{"formula": "ordered Hf₀.₂₅Zr₀.₇₅O₂", "sg": "Amm2, #38", "case": "+0.75% [010] uniaxial strain", "xc": "PBE", "energy relative to the unstrained cell [meV/atom]": 0.382, "uniaxial stress, positive in tension [GPa]": 1.495}
{"formula": "InAl3C3", "sg": "P-6m2", "case": "on the lattice of InGa3C3", "xc": "PBEsol", "density of states within about 0.2 eV of the Fermi level [states/eV per atom]": 0.309}
{"formula": "ZnPbO2", "sg": "P4mm", "xc": "rev-vdW-DF2", "formation energy [eV/atom]": -1.2}
{"formula": "Cd2GeSiO6", "sg": "R3", "xc": "LAK", "calculated band gap [eV]": 3.0}
{"formula": "HfWO₅", "sg": "Pmn2₁, #31", "case": "-1.5% [001] uniaxial strain", "xc": "PBE", "volume [Å³/atom]": 14}
{"formula": "beta-trimagnesium diarsenide", "sg": "P3̄m1, #164", "case": "(101̄0) plane strained biaxially by -1%", "xc": "PBE", "remark": "doubtful: the k-points may have missed a band edge, or a crossing of bands", "calculated band gap [eV]": 0.9, "experiment": "unstrained Mg3As2 (cubic, Ia-3): band gap = 2.6 eV"}
{"formula": "BaZrTe₃", "sg": "P6₃/mmc, #194", "xc": "PBEsol", "calculated band gap [eV]": 0.0}
{"formula": "RhCoAl₂", "sg": "P4/mmm, #123", "xc": "LDA", "formation energy [eV/atom]": -0.9}
{"formula": "PtHg₃Se₃Te", "sg": "P4/mmm, #123", "xc": "PBEsol", "volume [Å³/atom]": 22}
{"formula": "beta-tin Ge", "sg": "I41/amd", "xc": "r2SCAN+rVV10", "volume [Å³/atom]": 18, "experiment": "Ge (Fd-3m): volume = 22.64 Å³/atom (298 K, diffraction)"}
{"formula": "Au3Bi3In2Sn", "sg": "P3m1", "case": "+3% biaxial strain in the (0001) plane", "xc": "PBE", "calculated band gap [eV]": 0.0}
{"formula": "Ba₂LaNbO₆", "sg": "Fm3̄m, #225", "xc": "r²SCAN", "calculated band gap [eV]": 3.5}
{"formula": "HfSi₅C₆", "sg": "P3m1, #156", "xc": "PBEsol", "electron effective mass [m_e]": 0.45}
{"formula": "Al₃P₂As", "sg": "I4̄m2, #119", "xc": "PBE+D3(BJ)", "shear modulus (Hill average) [GPa]": 44.61, "Young's modulus (Hill average) [GPa]": 113.6, "elastic constant C11 [GPa]": 152.2, "elastic constant C12 [GPa]": 34.72, "elastic constant C13 [GPa]": 63.33}
{"formula": "In4P3Sb", "sg": "Amm2", "xc": "r²SCAN", "volume [Å³/atom]": 28}
{"formula": "TaGe", "sg": "F4̄3m, #216", "xc": "PBE", "formation energy [eV/atom]": 1.1}